DFT results

r2SCAN run on ordered Zr₀.₅Ti₀.₅O₂ in Pca2₁ finished: formation energy per atom = -3.53 eV/atom [expt.: ZrTiO4 (alloy, Pbcn): formation enthalpy -2024 kJ/mol (298.15 K, oxide-melt solution calorimetry)]
PET-MAD, harmonic, on a structure that the potential relaxed and DFT didn't run on lutetium molybdenum germanide LuMoGe in Pnma finished: lowest Γ-point optical phonon frequency from a machine-learned potential (negative if imaginary) = 77 cm^-1, ML-potential frequency of the top Gamma-point phonon excluding the LO shift = 239 cm^-1, minimum phonon frequency over cell-doubling q-points with a machine-learned interatomic potential (negative values denote imaginary frequencies) = 48 cm^-1, MLIP minimum phonon frequency ω_min (negative if imaginary, otherwise 0) = 0 cm^-1, maximum phonon frequency (machine-learning potential) = 239 cm^-1, mean phonon frequency ⟨ω⟩ (MLIP) = 151 cm^-1
r²SCAN+rVV10 run on PtCu2P2 in P-1 finished: formation energy per atom = -0.38 eV/atom
r²SCAN+U+rVV10 run on Co₂ClF₃ in P2/m finished: volume per atom = 13.3 Å³ per atom